First-principles data

Q: What does SOGGA give for the (11-20) surface of LaNiO6I in P312 (7.8 Å film) (remark: doubtful: it includes the strain energy of another functional's geometry)?
A: The surface energy σ is 0.84 J/m^2.

Q: What does HSE06 give for triclinic IrTe2 in P-1?
A: The density of states within about 0.4 eV of the Fermi energy is 0.311 states/eV per atom.

Q: What does r2SCAN give for orthorhombic MgSnN₂?
A: The average volume per atom is 13.9 A^3/atom.

Q: What does rVV10 give for S_I (site 2 of 3) in Ti₂BrI₅ in Amm2 (1 in 20)?
A: The substitutional energy is -0.23 eV.

Q: What does r2SCAN give for Ta2NbVN4 in Pmm2?
A: The a is 2.905 Å, the b lattice parameter is 5.647 Å and the cell parameter along the c axis is 5.018 Å.

Q: What does HSEsol+SOC give for the (1 0 0) surface plane of CsTiSeS₂ in P-1 (10.8 Å film)?
A: The computed bandgap energy is 1.90 eV.

Task: estimate the rev-vdW-DF2 result for Hf₇Nb₁₂Mo₂W₇C₂₁ in R3 (far pair).
Answer: density of states within about 0.4 eV of the Fermi energy 0.329 states/eV per atom

Q: What does BEEF-vdW give for the (110) surface of Ca3In3Sn2 in Cmcm (8.7 Å film) (remark: doubtful: it includes the strain energy of another functional's geometry)?
A: The surface energy σ is 0.64 J/m^2.

Q: What does PBEsol give for Bi_As (site 2 of 3) in Ga₄AlP₂As₃ in Imm2 (1 in 15)?
A: The substitutional energy is 1.44 eV.

Q: What does r2SCAN give for ZnCdGe₂O₆ in R3?
A: The average volume per atom is 10.0 A^3/atom.

Q: What does HSE06 give for the (11-20) surface plane of Sc₃O in P6₃22 (11.1 Å film)?
A: The density of states within about 0.2 eV of the Fermi energy is 0.704 states/eV per atom.

Task: estimate the r2SCAN result for the (10-10) surface of Ti3MoAl2 in P-3m1 (15.4 Å film).
Answer: work function φ 3.98 eV

Q: What does r2SCAN give for S_N (site 2 of 2) in ζ-Ti₄N₃ (1 in 12) (remark: doubtful: the average over energy may be far from the value at the Fermi level itself, and can even change the other way)?
A: The density of states within about 0.4 eV of the Fermi energy is 0.460 states/eV per atom.

Q: What does r2SCAN give for Pt₂Ge in Pnma?
A: The ρ is 16.36 g/cc, the avg. NN distance r_NN is 2.456 Å, the a is 6.647 Å, the b lattice parameter is 3.520 Å, the cell parameter along the c axis is 8.033 Å and the average distance from Pt to its 13 nearest neighbors is 2.927 Å.

Task: estimate the PBEsol+DMFT result for HfZrV₂S₈ in C2/m.
Answer: largest lasting magnetic moment of any d shell in the paramagnetic regime 0.874 μB, largest instantaneous d-shell moment m_inst 1.891 μB and quasi-particle mass in units of the bare band mass 1.708

Task: estimate the HSE06 result for Sc₂MnGe₂ in P4/mbm (remark: not the ground state).
Answer: density of states within about 0.2 eV of the Fermi energy 0.401 states/eV per atom, degree of spin polarisation around E_F -12.65 % and largest atomic spin magnetic moment 4.259 μB

Q: What does r2SCAN+rVV10 give for the (110) surface of Ni3CuAl2 in P4/mmm (6.1 Å film)?
A: The surface energy σ is 2.01 J/m^2.

Task: estimate the r2SCAN result for the (1 0 0) surface plane of In₄GaTe₄Se in Imm2 (6.4 Å film).
Answer: surface energy σ 0.36 J/m^2

Q: What does TM give for Ga_Ge in YAlGeO₅ in Pbam (1 in 4)?
A: The total spin magnetic moment of the cell is 1 μB and the largest atomic spin magnetic moment is 0.175 μB.

Q: What does PBEsol give for the (0 1 0) surface plane of TiAu₉ in C2/m (8.0 Å film)?
A: The density of states within about 0.2 eV of the Fermi energy is 0.608 states/eV per atom.

Task: estimate the r2SCAN result for neutral v_Ni (next to 3 As and 2 O) in NiAsO₂ in P1 (32-atom cell) (remark: not the ground state).
Answer: avg. 1NN radial relaxation around the defect (+ outward, − inward) 0.006 Å and maximum host-atom displacement 0.209 Å

Task: estimate the HSE06 result for Pt_Cu in CuBS₂ in I-42d (1 in 8).
Answer: computed width of the largest electronic gap close to E_F 0.994 eV, computed energy gap between occupied and unoccupied states 0.957 eV, total spin magnetic moment of the cell 1 μB and largest atomic spin magnetic moment 0.488 μB
Measurements on undoped CuBS2 (I-42d) find a band gap of 3.61 eV (powder, UV-Vis diffuse reflectance).

Task: estimate the HSEsol result for a (001)-oriented film of Ir₂Rh (about 11 Å thick, with Ag for the outermost Rh).
Answer: density of states within about 0.2 eV of the Fermi energy 0.883 states/eV per atom

Task: estimate the BEEF-vdW result for the (0 1 0) surface plane of TaWN₂ in Cmc2₁ (8.7 Å film) (remark: doubtful: it includes the strain energy of another functional's geometry).
Answer: surface energy σ 2.25 J/m^2